Q: What does r²SCAN give for NiAs-type PtSn in P63/mmc?
A: The a-axis lattice constant is 4.141 Å, the c-axis lattice parameter is 5.481 Å, the calculated density is 12.80 g cm⁻³, the avg. NN distance rNN is 2.748 Å, the shortest center-to-vertex distance in the Sn coordination polyhedron is 2.756 Å and the d_max from Sn to its first coordination shell is 2.756 Å.
As measured, PtSn (P63/mmc) has a = 4.1, c = 5.43 Å (NiAs type) and a density of 13.18 g/cm³ (niggliite, nickeline group).

Q: What does vdW-DF-cx give for orthorhombic AlB2N3 in Fmm2, No. 42?
A: The cell volume per atom is 9.8 Å^3/atom.

Q: What does PBEsol give for zinc-blende Si0.5Ge0.5 in F-43m, No. 216 (ε_biax = +1.6% in the (110) plane)?
A: The calculated density is 3.841 g cm⁻³, the avg. NN distance rNN is 2.409 Å, the shortest center-to-vertex distance in the Ge coordination polyhedron is 2.409 Å, the d_max from Ge to its first coordination shell is 2.428 Å and the ε⊥ (normal to the (110) plane) is -0.687 %.

Task: estimate the PBE result for rosiaite-type lead metaantimonate (under 6 GPa pressure).
Answer: calculated direct band gap 2.289 eV

Q: What does PBEsol give for tetragonal VRh2Sn in I4/mmm, No. 139?
A: The net magnetization is 0.29 μ_B/atom.

Q: What does PBEsol give for monoclinic InGa5P3As3 in Pm, No. 6 (+2% [001] uniaxial strain)?
A: The strain energy per atom is 3.052 meV/atom and the uniaxial stress σ (positive in tension) is 2.226 GPa.

Task: estimate the optB88-vdW result for hexagonal GaB5N3Sb3 in P-6m2, No. 187.
Answer: average DOS within approximately ±0.4 eV of the Fermi level 0.219 states/eV per atom

Q: What does PET-OMAD-S (machine-learned potential) give for PbCdSTe in Pmmn?
A: The ΔEf is -0.40 eV atom⁻¹.

Q: What does PBE give for orthorhombic WGe in Pmma, No. 51?
A: The cell volume per atom is 15.5 Å^3/atom.

Q: What does PBE give for rhombohedral CoFe in R-3m, No. 166 (initial structure: CuPt type)?
A: The ΔEf is 0.06 eV atom⁻¹.

Q: What does PET-OMAD-S (machine-learned potential) give for tetragonal TiNbC2 in P4/mmm, No. 123?
A: The B0 is 256 GPa.

Task: estimate the PBE result for ilmenite-type MnNiO3 (+4.5% [1-100] uniaxial strain) (remark: not the ground state).
Answer: maximum local spin moment 2.931 μB, strain energy per atom 13.45 meV/atom and uniaxial stress σ (positive in tension) 10.07 GPa
Experimentally, unstrained MnNiO3 (R-3) has an ordered moment of 2.2 μB (for Mn, neutron diffraction).

Q: What does r2SCAN+rVV10 give for orthorhombic vanadium(III) oxychloride (VOCl) in Pmmn, No. 59 (+2.25% (001) biaxial strain, out-of-plane dimension fixed)?
A: The maximum local spin moment is 1.543 μB, the strain energy per atom is 10.71 meV/atom and the direction-averaged in-plane stress σip (positive for tension) is 4.503 GPa.
In the lab, unstrained VOCl (Pmmn) shows an ordered moment of 1.3 μB (for V, 2 K, neutron powder diffraction).

Task: estimate the r2SCAN+D3(BJ) result for tetragonal niobium oxytrichloride (NbOCl3) in P42/mnm, No. 136 (ε_biax = -3.6% in the (001) plane).
Answer: ε⊥ (normal to the (001) plane) 0.329 %

Q: What does PBEsol give for MgZnGe2O6 in R3?
A: The low-frequency dielectric constant is 13.0.

Q: What does r²SCAN give for cubic tin carbide (SnC) in F-43m, No. 216 (at the lattice parameters of TiC)?
A: The electron effective mass is 0.32 m₀.

Task: estimate the PBE result for Ta2WGe6 in C222 (on the lattice of V2WGe6).
Answer: avg. NN distance rNN 2.611 Å and average Ta-site bond length (10 nearest neighbors) 2.734 Å

Q: What does MACE-MPA-0 (machine-learned potential) give for monoclinic GePb5C5Sn in Cm, No. 8?
A: The B0 is 76 GPa.

Task: estimate the LDA result for tetragonal ordered HgS0.5Te0.5 in P-4m2, No. 115 (remark: doubtful).
Answer: polycrystalline shear modulus in the Voigt-Reuss-Hill approximation 10.99 GPa, E_VRH 30.89 GPa, elastic constant C11 80.38 GPa, elastic constant C12 35.38 GPa, elastic constant C13 48.33 GPa and elastic constant C33 65.25 GPa

Task: estimate the PBE result for orthorhombic ordered Cs0.5K0.5Cl in Cmcm, No. 63.
Answer: calculated density 2.682 g cm⁻³, avg. NN distance rNN 3.193 Å, a-axis lattice constant 4.454 Å, b lattice parameter 21.90 Å, c-axis lattice parameter 6.169 Å and average K-site bond length (5 nearest neighbors) 3.087 Å

Task: estimate the PW91 result for hexagonal cobalt monogermanide (CoGe) in P63/mmc, No. 194.
Answer: average DOS within approximately ±0.2 eV of the Fermi level 0.924 states/eV per atom

Task: estimate the MEAM (force field) result for PdNi3 in Fm-3m (remark: doubtful: the cell is unstable against strain in DFT).
Answer: elastic constant C11 72.68 GPa, elastic constant C12 231.2 GPa and elastic constant C44 128.0 GPa

Task: estimate the r²SCAN result for tetragonal CSiO4 in I41md, No. 109 (+1.2% [110] uniaxial strain).
Answer: electron effective mass 0.48 m₀

Q: What does r²SCAN give for cubic RuRhAl2 in Fm-3m, No. 225 (at the lattice parameters of RuCoAl2)?
A: The elastic constant C44 is 159.3 GPa, the isotropic Poisson ratio (VRH) is 0.267, the longitudinal sound velocity vl (polycrystalline) is 7.633 km s⁻¹, the transverse elastic wave velocity in the polycrystal is 4.305 km s⁻¹ and the Debye temperature derived from elastic moduli is 617.2 K.